ordered Sn$_{0.5}$Ge$_{0.5}$S$_{0.75}$Se$_{0.25}$ in Cm, monoclinic (biaxially strained by +2% in the (001) plane, cell otherwise fixed) was studied in DFT (r2SCAN) (remark: doubtful: it relaxed to a cell whose proportions differ from the given one's by over 8%; without LO-TO splitting), where its ω$_{max}$(Γ) equals 251 cm-1.
Within hybrid DFT (HSE06), Fr$_{5}$CuO$_{2}$Te in P4/mmm, tetragonal (biaxially strained by -3% in the (110) plane) (remark: without LO-TO splitting) is found to have an ω$_{max}$(Γ) of 619 cm-1.
Within hybrid DFT (HSE06), ordered In$_{0.25}$Ga$_{0.75}$N in R3m, rhombohedral ([1$\bar{1}$00]–[11$\bar{2}$0] shear strain: +1.5%) (remark: without LO-TO splitting) is found to have an ω$_{max}$(Γ) of 739 cm-1.
AgCuAl$_{2}$Te$_{4}$ in I$\bar{4}$2m, tetragonal was studied in DFT (PBEsol) (remark: without LO-TO splitting), where its ω$_{max}$(Γ) equals 336 cm-1.
Within r²SCAN+rVV10, HfPt2S6 in C2/m (remark: without LO-TO splitting) is found to have an ω$_{max}$(Γ) of 353 cm-1.
Within DFT (r2SCAN), AuCu in Pmmn, orthorhombic (remark: without LO-TO splitting) is found to have an ω$_{max}$(Γ) of 205 cm-1.
NiSi in P4/nmm (on the lattice of PdSi) was studied in PET-OMat-S (machine-learned potential) (remark: without LO-TO splitting), where its ω$_{max}$(Γ) equals 270 cm-1. In experiments on NiSi (Pnma), the highest zone-centre phonon is 398 cm⁻¹ (film, Raman scattering at room temperature).
Within DFT (PBEsol), Ag3NbO4 in Imm2 (remark: without LO-TO splitting) is found to have an ω$_{max}$(Γ) of 844 cm-1.
CaReBr$_{5}$Cl in P1, triclinic (with the lattice vectors of CaMnBr$_{5}$Cl) was studied in rVV10 (remark: without LO-TO splitting), where its ω$_{max}$(Γ) equals 278 cm-1.
Within PBEsol+D3, Cd$_{2}$AsI in I$\bar{4}$2d, tetragonal (remark: without LO-TO splitting) is found to have an ω$_{max}$(Γ) of 276 cm-1.
AgBr3 in R-3m was studied in BEEF-vdW (remark: without LO-TO splitting), where its ω$_{max}$(Γ) equals 161 cm-1.
Within MACE-MPA-0 (machine-learned potential), HfSn$_{2}$ in Cmcm, orthorhombic (biaxially strained by -2.25% in the (001) plane, cell otherwise fixed) (remark: without LO-TO splitting) is found to have an ω$_{max}$(Γ) of 195 cm-1.